Computed values

crystal & space group & functional & result & experiment \\
\hline
triclinic WO(SeO$_{3}$)$_{2}$ & P1 & r2SCAN+rVV10 & lowest optic-mode frequency ω$_{opt}$,min 76 cm-1; highest zone-centre vibrational frequency including the LO shift 980 cm-1; total width Δω of the hyperbolic spectral ranges 656 cm-1; lowest IR-active phonon frequency 76 cm-1 & - \\
hexagonal RuBe$_{3}$ intermetallic & P6$_{3}$/mmc & r²SCAN & cell volume per atom 9.3 Å3/atom & - \\
orthorhombic rubidium platinum phosphide (Rb$_{2}$PtP$_{2}$) & Cmcm & r2SCAN+rVV10 & density ρ 5.04 g/cm3; energy above the convex hull of competing phases -6 meV atom⁻¹; cohesive energy (E$_{coh}$) 3.60 eV atom⁻¹ & - \\
monoclinic Y$_{4}$Ni$_{2}$Zn$_{3}$ intermetallic & P2/m & r²SCAN & density ρ 6.01 g/cm3; energy above the convex hull of competing phases 28 meV atom⁻¹; cohesive energy (E$_{coh}$) 3.74 eV atom⁻¹; total density of states (TDOS) at E$_{F}$ 0.63 per eV per atom & - \\
rhombohedral Rb$_{6}$(TeO$_{3}$)TeF$_{2}$ & R3m & r²SCAN & calculated band gap E$_{g}$ 2.60 eV & - \\
orthorhombic strontium calcium indium nitride (SrCaInN) & Cmcm & r2SCAN+rVV10 & cell volume per atom 24.0 Å3/atom & - \\
monoclinic barium zirconium oxide (Ba$_{3}$ZrO$_{5}$) & C2/c & r²SCAN & magnetic moment 0.00 μB/atom & - \\
PbGaO(BO3) & Pnma & r²SCAN & cell volume per atom 12.3 Å3/atom & volume = 12.14 Å³/atom (299 K, diffraction) \\